Computed values

Ge$_{3}$Sb$_{2}$O$_{9}$ [P6$_{3}$/m, hexagonal] by BSE on r2SCAN → O K-edge XLD 1.45 Mb, redshift of the first oxygen K-edge peak from the conduction band onset by the Bethe-Salpeter equation 0.5 eV
Ta$_{6}$Co$_{16}$Si$_{7}$ G phase by DFT-r2SCAN → mass per unit volume 10.74 g/cc, energy relative to competing phases -30 meV atom⁻¹, cohesion energy 5.86 eV atom⁻¹, electronic density of states at the Fermi level N(E$_{F}$) 0.70 per eV per atom
Zr6AgIn [Pm-3] by DFT-r2SCAN → total magnetic moment per atom 0.00 μ_B/atom
CaAl2Si2 [P-3m1] by r2SCAN, from the Fermi surface → directionally averaged Drude plasma energy 1.35 eV
cubic spinel Ge$_{3}$N$_{4}$ by Boltzmann equation in r2SCAN → Wigner coherence term as a fraction of the total lattice thermal conductivity at 300 K (r2SCAN, Boltzmann transport) 1.66 %, lattice thermal conductivity anisotropy ratio κ$_{max}$/κ$_{min}$ at 300 K (BTE, r2SCAN) 1.00, lattice thermal conductivity along the least conductive direction at 300 K (r2SCAN) 51.8 W m⁻¹ K⁻¹, mean phonon Γ/ω at 300 K (r2SCAN BTE) 0.74 %, average lattice thermal conductivity at 300 K from the Boltzmann transport equation with r2SCAN 51.81 W m⁻¹ K⁻¹
Ag$_{2}$AlBS$_{4}$ [I$\bar{4}$, tetragonal] by DD-r2SCANH with spin-orbit coupling → calculated VBM–CBM gap 3.69 eV
Ca(IO$_{3}$)$_{2}$·H$_{2}$O [P2$_{1}$/c, monoclinic] by r2SCAN0 → volume 13.1 Å^3/atom [expt.: volume 13.27 Å³/atom (diffraction)]
MgCdSi2P4 [I-4] by DFT-HSE06 → total magnetic moment per atom 0.00 μ_B/atom
Pt$_{2}$TlSb$_{3}$ [Pm, monoclinic] by DFT-r2SCAN → middle principal plasma frequency normalised by the highest 0.87, total solar absorptance of a smooth, flat surface 41 %, light transmittance τ$_{v}$ of a layer of thickness 200 nm under daylight illumination 0.00 %, negative of the ratio of the real to the imaginary part of the permittivity at 555 nm 0.05, reflectance at 555 nm 57 %, ΔR between polarizations at 555 nm 10 points
chalcopyrite MgSnAs$_{2}$ by HSEsol → calculated VBM–CBM gap 1.28 eV
CaNiGa$_{2}$ [Cmcm, orthorhombic], (041) slab, spin polarisation off by DFT-r2SCAN → surface energy per unit area 1.04 J/m2
Ag$_{2}$CdSnSe$_{2}$S$_{2}$ [C2, monoclinic] by DFT-HSE06 → largest principal value of the lattice thermal conductivity tensor at 300 K (HSE06, phonon BTE) 1.19 W m⁻¹ K⁻¹
TiV$_{3}$ [P4/nmm, tetragonal] by DFT-r2SCAN → total magnetic moment per atom 0.00 μ_B/atom
LiRa$_{3}$Ti$_{5}$Ta$_{3}$O$_{21}$ [Cmc2$_{1}$, orthorhombic] by Boltzmann equation in r2SCAN → Wigner coherence term as a fraction of the total lattice thermal conductivity at 300 K (r2SCAN, Boltzmann transport) 38.27 %, mean phonon Γ/ω at 300 K (r2SCAN BTE) 4.07 %
LaCuGe$_{2}$ [Cmcm, orthorhombic], (131) slab by DFT-r2SCAN → WF 3.79 eV
Ga$_{4}$TeSe$_{3}$ [P6$_{3}$mc, hexagonal] by r2SCAN+rVV10 → calculated minimum vertical gap between the valence and conduction bands 1.05 eV
Li$_{2}$AgIn [F$\bar{4}$3m, cubic], (110) slab by DFT-r2SCAN → surface energy per unit area 0.79 J/m2
La$_{3}$ZnSi$_{3}$ [Cmcm, orthorhombic], (011) slab by DFT-r2SCAN → WF 2.59 eV
Ni$_{4}$Nb$_{2}$O$_{9}$ [P$\bar{3}$c1, trigonal], (10$\bar{1}$2) slab by r2SCAN+U → surface energy per unit area 1.18 J/m2
YTi$_{2}$O$_{5}$ [Pmmn, orthorhombic] by DFT-r2SCAN → largest site-resolved magnetic moment 0.27 μ_B, magnetic polarization J 0.00 T, lowest energy among non-FM spin configurations, referenced to FM -9 meV per magnetic atom
Ag$_{3}$AsSe$_{4}$ [Pmn2$_{1}$, orthorhombic] by DFT-HSE06 → HSE06 hole complexity factor 2.1, smallest principal hole effective mass (HSE06) 0.38 m_e, HSE06-calculated hole mass m$_{h}$ along the highest-mass direction 9.46 m_e, minimum vertical separation between the two highest valence bands near the VBM (HSE06) 0.00 eV, assured valence-band Fermi surface complexity factor N$_{v}$*K* from HSE06 1.9, assured hole DOS mass m$_{dh}$ calculated with the HSE06 hybrid functional 1.18 m_e
LiNd2S3 [Immm] by DFT-r2SCAN → mass per unit volume 4.75 g/cc, energy relative to competing phases 22 meV atom⁻¹, electronic density of states at the Fermi level N(E$_{F}$) 0.28 per eV per atom
ScHfPd6 [P63/mmc] by DFT-r2SCAN → total magnetic moment per atom 0.00 μ_B/atom
Mg$_{3}$Ir$_{2}$P$_{2}$ [Cmcm, orthorhombic], (131) slab by DFT-r2SCAN → surface energy per unit area 1.20 J/m2
olivine-type Mg$_{2}$GeS$_{4}$ by DFT-HSE06 → calculated minimum vertical gap between the valence and conduction bands 3.60 eV, calculated fundamental gap including spin–orbit effects 3.47 eV
InAl$_{2}$P$_{3}$ [Imm2, orthorhombic] by DFT-r2SCAN → volume 22.1 Å^3/atom
Na$_{3}$VO$_{4}$ [I$\bar{4}$2m, tetragonal] by DFT-r2SCAN → mass per unit volume 2.61 g/cc, energy relative to competing phases 22 meV atom⁻¹, cohesion energy 4.73 eV atom⁻¹ [expt.: Na3VO4 (cubic): density 2.722 g/cm³]
Zn$_{3}$O(SO$_{4}$)$_{2}$ [P2$_{1}$/m, monoclinic] by DFT-r2SCAN → formation energy from the elements -1.57 eV atom⁻¹ [expt.: Zn3O(SO4)2 (phase not stated): formation enthalpy -2320.4 kJ/mol, or -1.7178 eV/atom (298 K)]
KSmB$_{12}$ [Fm$\bar{3}$m, cubic] by DFT-PBEsol (remark: 4f moments left out) → total magnetic moment per atom 0.00 μ_B/atom
ErMn$_{3}$Fe$_{3}$Sn$_{6}$ [P6mm, hexagonal] by DFT-r2SCAN → volume 18.3 Å^3/atom
HgAs$_{2}$ [P$\bar{3}$m1, trigonal] by DFT-HSE06 → calculated minimum vertical gap between the valence and conduction bands 1.43 eV
YAlC [Cmcm] by DFT-r2SCAN → volume 17.9 Å^3/atom